Calculations on Li4TeSeO8 (#38) (+3% biaxial strain parallel to (001)) with HSE06@PBE yield a calculated minimum direct band gap of 4.502 eV.
Calculations on AlMg5 (#10) with PET-OMat-S (machine-learned potential) yield an enthalpy of formation of 0.02 eV per atom.
With DFT-r2SCAN, we obtain for ZnNiCo2 (#123) a calculated electronic band gap of 0.00 eV.
With DFT-PBE, we obtain for ordered PdTe0.5Se1.5 (#4) ((010) biaxial strain, ε_∥ = +2.4%, ε_⊥ = 0) a near-Fermi-level density of states (DOS, window half-width ≈ 0.4 eV) of 0.552 states/eV per atom.
Calculations on CeAsS (#129) with PBE+D3 (remark: doubtful: it includes the strain energy of another functional's geometry) yield an enthalpy of formation of -1.64 eV per atom.
Calculations on dhcp palladium with WC yield a B_0 of 210 GPa. Measurements on Pd (Fm-3m) find a bulk modulus of 190 GPa (powder, X-ray diffraction in a diamond anvil cell to 80 GPa).
Calculations on CsCl-type caesium bromide with GW (G0W0@PBE) yield a calculated minimum direct band gap of 6.914 eV. As measured, it has a band gap of 7.3 eV.
With PET-MAD-S 1.6 (machine-learned potential), we obtain for AlAuN2 (#160) (remark: without LO-TO splitting) a top zone-centre optical mode of 699 cm^-1.